ordered K1.5Na1.5SbO4 (P2, #3) / PBEsol / calculated band gap: 2.03 eV
Ag3Cl2Br (Immm, #71) / PBE / lattice constant a: 4.020 Å / lattice constant b: 5.699 Å / lattice constant c: 12.04 Å
AlN (F-43m), neutral H interstitial, 54-atom cell / PBEsol (remark: doubtful) / net spin moment of the cell: 0.329 μB / largest spin moment on one atom: 0.002 μB
indium metal (In) (Im-3m, #229), (111) facet, d_slab = 6.6 Å / MACE-MPA-0 (machine-learned potential) / surface energy: 0.35 J/m2; vs lab value: In (I4/mmm): mean surface energy 0.63 J/m² (generally measured just below the melting point)
Janus PtSSe, sheet, number of layers: 3 / LDA (remark: doubtful) / work function: 4.42 eV
(010) ordered Ga0.25Al0.75As0.75Sb0.25 surface (Cm, #8), d_slab = 6.1 Å / LDA / ionization energy: 5.32 eV
copper diphosphide (CuP2) (P2_1/c, #14) / LDA / calculated widest gap near the Fermi level: 0.886 eV / calculated gap between filled and empty levels: 0.886 eV; vs lab value: band gap 1.55 eV (optical absorption edge at room temperature)
WMoCuAl5 (Cmmm, #65), neutral molybdenum-on-tungsten antisite, +1.5% biaxial epitaxial strain on (110) (ordered-phase indexing), 32-atom simulation cell / PBE / mean outward shift of the defect site's first shell of neighbours: 0.002 Å / largest shift of a host atom: 0.011 Å
CsRbFCl (P4mm, #99) / PBE / volume: 35.6 Å³/atom
WSSe, neutral selenium-on-sulfur antisite in a sheet, 36-atom simulation cell, biaxially strained in-plane by -1% / LDA (remark: doubtful) / electron affinity: 3.61 eV
NbSeTe (P6_3mc, #186) / LDA / density of states within about 0.2 eV of the Fermi level: 1.015 states/eV per atom
(100) In2AlAs2Sb surface (Imm2, #44), d_slab = 4.3 Å / WC / ionization energy: 5.07 eV
In3P2Sb (P3m1), Si substituting for Sb, 1 in 4 / PBEsol (remark: doubtful: the moment doesn't fit the electron count, so bands are partly filled on this k-mesh) / calculated gap between filled and empty levels: 0.000 eV
SnGeSi4O12 (C222, #21) / PBE / mean electron effective mass: 0.80 m_e
(010) ScCoSi surface (Pnma, #62), d_slab = 4.0 Å / r²SCAN (remark: doubtful: it includes the strain energy of another functional's geometry) / surface energy: 2.08 J/m2
TaC (F-43m) / PET-OMat-S (machine-learned potential) / volume: 14.1 Å³/atom; vs lab value: TaC (Fm-3m): volume 11.04 Å³/atom (diffraction)
(100) NiZnAl2 surface (P2_1/m, #11), d_slab = 12.4 Å / PBE / mean distance to the nearest neighbour: 2.489 Å / distance between the film's outermost nuclei: 10.98 Å / shortest distance between two atoms: 2.428 Å
(0001) VAlBi surface (P3_112, #151), d_slab = 7.2 Å / PBE / density of states within about 0.2 eV of the Fermi level: 0.838 states/eV per atom / spin polarisation near the Fermi level: 61.96 % / largest spin moment on one atom: 2.351 μB
ordered Hf0.5Ti0.5Si2 (Amm2, #38) / PET-MAD-S 1.6 (machine-learned potential) (remark: without LO-TO splitting) / highest zone-center phonon frequency: 459 cm-1
BaSrCoMnO5 (Pmmm, #47) / HSE06 / calculated band gap: 0.00 eV
(010) GeSi2N4 surface (P2_1/m, #11), d_slab = 5.9 Å / LDA / electron affinity: 4.87 eV
LaSi2TaO8 (I-4m2, #119) / MACE-MPA-0 (machine-learned potential) (remark: without LO-TO splitting) / highest zone-center phonon frequency: 1001 cm-1
GaAsP2Se6 (R3) / PET-OMAD-S (machine-learned potential) (remark: doubtful: it includes the strain energy of another functional's geometry) / formation energy: -0.06 eV/atom
Si3As4 (P-43m, #215) / PBE+D3(BJ) / shear modulus (Hill average): 42.73 GPa / Young's modulus (Hill average): 105.0 GPa / elastic constant C11: 106.1 GPa / elastic constant C12: 43.65 GPa / elastic constant C44: 52.73 GPa / Poisson's ratio (Hill average): 0.229